Task: estimate the r2SCAN+rVV10 result for NiSc2RuTe2 (I-42d).
Answer: cell volume per atom 19.5 Å3/atom

When RhBi (P63/mmc) is measured, the volume is 20.55 Å³/atom (diffraction).
Task: estimate the rev-vdW-DF2 result for RhBi (P6/mmm, No. 191).
Answer: cell volume per atom 21.8 Å3/atom

Q: What does r2SCAN+rVV10 give for PdAu<sub>2</sub>SiSe<sub>4</sub> (Ibam, No. 72)?
A: The cell volume per atom is 24.0 Å3/atom.

Measurements on Pt3Ge2 (Pnma) find a volume of 15.83 Å³/atom (diffraction).
Task: estimate the DFT-PBEsol result for Pt<sub>3</sub>Ge<sub>2</sub> (P-3m1, No. 164).
Answer: cell volume per atom 16.8 Å3/atom

Q: What does DFT-r2SCAN give for RbTeO<sub>3</sub> (Fm-3m, No. 225)?
A: The cell volume per atom is 14.1 Å3/atom.

Q: What does DFT-r2SCAN give for Al<sub>2</sub>Ta<sub>6</sub>O<sub>11</sub> (P-3m1, No. 164)?
A: The cell volume per atom is 11.7 Å3/atom.

Task: estimate the DFT-r2SCAN result for NaY2InS4 (R-3m).
Answer: cell volume per atom 24.2 Å3/atom

Task: estimate the DFT-r2SCAN result for Zr6CoSn2 (P-62m).
Answer: cell volume per atom 21.4 Å3/atom

Experiment gives AgAuZn2 (Fm-3m) a volume of 15.60 Å³/atom (diffraction).
Task: estimate the DFT-r2SCAN result for AgAuZn2 (P21).
Answer: cell volume per atom 15.9 Å3/atom

Q: What does DFT-r2SCAN give for Nd<sub>2</sub>Zn<sub>5</sub>Ge<sub>3</sub> (P4mm, No. 99)?
A: The cell volume per atom is 18.8 Å3/atom.

Task: estimate the DFT-r2SCAN result for Ti<sub>4</sub>N<sub>4</sub>F (I4/mmm, No. 139).
Answer: cell volume per atom 10.1 Å3/atom

Q: What does DFT-r2SCAN give for Y2PtTe2 (R-3m)?
A: The cell volume per atom is 32.3 Å3/atom.